Computed values

Q: What does r²SCAN give for ScFeCo in Imma?
A: The ρ is 6.20 g/cc, the formation energy with respect to competing phases is -4 meV per atom, the cohesive energy of the solid is 4.75 eV/atom and the DOS at E_F is 0.50 per eV per atom.

Q: What does GGA-PBE give for Re2O5 in C2/c?
A: The net spin moment is 0.00 Bohr magnetons per atom.

Q: What does r²SCAN give for TiReGe in P4/nmm?
A: The net spin moment is 0.00 Bohr magnetons per atom.

Q: What does HSE give for RbAlGe2O6 in P-31m?
A: The B (HSE06) is 74 GPa, the G_HSE06 is 36 GPa and the modulus of elasticity (HSE06) is 94 GPa.

Q: What does r²SCAN give for KAlWO5 in P-3m1?
A: The calculated direct band gap is 2.34 eV.

Q: What does r²SCAN give for MgPt(CN)2 in P63/mmc?
A: The ρ is 6.20 g/cc, the formation energy with respect to competing phases is 251 meV per atom, the cohesive energy of the solid is 5.62 eV/atom and the DOS at E_F is 0.09 per eV per atom.

Q: What does GGA-PBE give for La2Mn2O3Se2 in I4/mmm?
A: The maximum local magnetic moment is 3.70 Bohr magnetons, the magnetization is 0.00 T and the energy change from FM to the most stable non-FM ordering is -264 meV per magnetic atom.
In the lab, it shows an ordered moment of 4.147 μB (for Mn, 6 K, neutron powder diffraction).

Q: What does r²SCAN give for YAlSi in Cmcm?
A: The formation energy from the elements is -0.67 eV/atom.